Calculated properties

## TmNiSb in No. 216
PBEsol results
lattice constant a: 6.256 Å
experiment: a = 6.241 Å (half-Heusler (MgAgAs-type))

## CsHPtF<sub>6</sub> in No. 5, Fe-for-Pt substitution, substitution level 1/4
HSE06 results
calculated gap between filled and empty levels: 1.517 eV
net spin moment of the cell: 4 μB
largest spin moment on one atom: 3.273 μB

## ScMnGe(001) surface in No. 139, film thickness 6.7 Å
HSE06 results
remark: doubtful: it includes the strain energy of another functional's geometry
surface energy: 1.17 J/m2

## 2H-NbS<sub>2</sub> in No. 194, Y-for-Nb substitution, substitution level 1/8
HISS results
remark: doubtful: the cells may differ in a second way, such as a distortion that only some of them made, so their differences needn't come from the stated change
density of states within about 0.4 eV of the Fermi level: 0.261 states/eV per atom

## ZrSnSe<sub>2</sub>S<sub>2</sub> in No. 81, neutral Sn-site vacancy (next to 4 S), 24-site supercell, all Δμ = 0 relative to the elemental phases
PET-OMAD-S (machine-learned potential) results
defect formation energy: 2.80 eV

## Sr<sub>2</sub>In<sub>2</sub>Bi<sub>2</sub>As in No. 12
SCAN+rVV10 results
density of states within about 0.4 eV of the Fermi level: 0.319 states/eV per atom

## Ba<sub>9</sub>SrCa<sub>2</sub> in No. 123, neutral C in an interstitial position, 24-site supercell, all Δμ = 0 relative to the elemental phases
WC results
remark: doubtful: it includes the strain energy of another functional's geometry
defect formation energy: 1.75 eV

## Cu<sub>2</sub>HfSe<sub>2</sub>Te in No. 2, As-for-Se substitution (next to 3 Cu and 1 Hf), substitution level 1/8
r2SCAN results
lattice constant a: 3.912 Å
lattice constant b: 7.190 Å
lattice constant c: 10.13 Å
mean distance from the doped site to its 4 nearest neighbours: 2.442 Å
change in volume per atom: -0.804 %

## FeCo<sub>3</sub>Pd<sub>2</sub> in No. 164
PBEsol+DMFT results
largest lasting moment of a d shell in the paramagnet: 2.226 μB
largest instantaneous moment of a d shell: 2.607 μB

## PuSb(001) surface in No. 225, film thickness 12.3 Å
PBEsol+SOC results
work function: 4.09 eV

## Ga2PSb in I-42d
LDA results
remark: doubtful: it includes the strain energy of another functional's geometry
energy of formation: -0.23 eV/atom

## Mo2CoNi in I4/mmm
PBEsol results
lowest optical phonon at the zone centre (negative if imaginary): 177.9 cm⁻¹

## Lu<sub>2</sub>Si<sub>2</sub>O<sub>7</sub>(010) surface in No. 14, film thickness 5.3 Å
SevenNet-l3i5 (machine-learned potential) results
surface energy: 1.08 J/m2

## open-framework Si (Si24) in Cmcm, Nb substituting for Si (site 2 of 3), 1 in 36
r2SCAN results
substitution energy: 2.87 eV

## In<sub>2</sub>Ga<sub>3</sub>AsSb<sub>4</sub>(11-20) surface in No. 160, film thickness 6.6 Å
SOGGA results
electron affinity: 4.49 eV

## MgZn3SeTe3 in Cm, neutral Te-on-Se antisite, 32-atom cell
HSE06 results
calculated widest gap near the Fermi level: 2.121 eV
calculated gap between filled and empty levels: 2.121 eV

## Ge<sub>4</sub>N<sub>4</sub>SO in No. 8
SevenNet-0 (machine-learned potential) results
transverse speed of sound in a polycrystal: 3.257 km/s
elastic Debye temperature: 435.5 K

## In<sub>2</sub>Ga<sub>2</sub>AlSb<sub>5</sub>(100) surface in No. 119, film thickness 8.9 Å
HSE12s results
electron affinity: 3.81 eV

## LaScTl2Se4 in P2/m, #10, Hf-for-Sc substitution, 1 in every 4 substituted
PET-OMAD-S (machine-learned potential) results
substitution energy: 0.96 eV

## Sr<sub>2</sub>PtNi<sub>3</sub>Ge<sub>4</sub> in No. 115, neutral Ge-site vacancy (site 2 of 3), 30-site supercell, all Δμ = 0 relative to the elemental phases
r2SCAN results
remark: doubtful
defect formation energy: 1.87 eV

## ZrVS<sub>4</sub> in No. 7
PBEsol results
bulk modulus: 86 GPa

## SnGe11 in Pm, neutral Ge vacancy (site 2 of 11), 24-atom cell
r2SCAN results
remark: doubtful: a label or description may not fit the structure that was computed
density of states within about 0.4 eV of the Fermi level: 0.159 states/eV per atom

## Ti<sub>2</sub>VIr<sub>3</sub> in No. 123
PBEsol results
remark: without LO-TO splitting
top optical phonon: 291 cm-1

## AuSnBi in No. 156
r2SCAN results
density of states within about 0.2 eV of the Fermi level: 0.445 states/eV per atom
mean Fermi velocity: 11.27 10⁵ m/s